{"formula": "HfCl2", "sg": "#194", "xc": "r2SCAN+rVV10", "bulk modulus K [GPa]": 43}
{"formula": "Ca3MgCdO5", "sg": "#1", "xc": "a search for surface states (r2SCAN)", "remark": "may differ on a face or cut of like energy", "computed intrusion of empty surface bands into the bulk gap [eV]": 0.31, "computed extent of occupied surface states into the band gap [eV]": 0.23, "computed total extent of surface states into the band gap [eV]": 0.54}
{"formula": "Ni3GaSn2", "sg": "P6/mmm", "case": "interstitial H", "xc": "DFT-r2SCAN", "H–host binding energy for a single guest atom [eV]": -0.29, "effective volume of one added hydrogen atom [Å3]": 0.4, "net cell magnetic moment change ΔM for one added H atom [μ_B]": 0.00}
{"formula": "ordered BeGe0.5Si0.5N2", "sg": "#82", "xc": "DFT-r2SCAN", "optical dielectric constant calculated with r2SCAN": 4.60}
{"formula": "LiBaAl3N4", "sg": "#88", "case": "(100)-oriented surface", "xc": "r2SCAN+rVV10", "surface energy σ [J m-2]": 1.24}
{"formula": "MoSb2O8", "sg": "#4", "xc": "DFT-r2SCAN", "enthalpy of formation [eV/atom]": -1.63}
{"formula": "K2MgNiCu3F2", "sg": "#129", "xc": "DFT-r2SCAN", "computed band gap Eg [eV]": 0.00}
{"formula": "AgAlGeS4", "sg": "#7", "xc": "DFT-HSE06", "computed Eg^dir [eV]": 3.47, "computed Eg^SOC [eV]": 3.28, "ρ_calc [g/cm^3]": 3.49, "decomposition energy (negative if stable) [meV/atom]": 26}
{"formula": "Mo2Al3Si", "sg": "#5", "xc": "DFT-r2SCAN", "mean formation energy of a set of vacancies [eV]": 2.66}
{"formula": "RhBi2", "sg": "P-1", "xc": "r2SCAN+rVV10", "mean atomic volume [Å³/atom]": 25.5, "experiment": "RhBi2 (P21/c): volume 24.14 Å³/atom (diffraction)"}
{"formula": "Pr2SiO4Te", "sg": "#57", "xc": "DFT-r2SCAN", "mean atomic volume [Å³/atom]": 16.4, "experiment": "volume 16.14 Å³/atom (diffraction)"}
{"formula": "RuSiAsP", "sg": "Pmc21", "xc": "DFT-PBEsol", "bulk modulus K [GPa]": 153}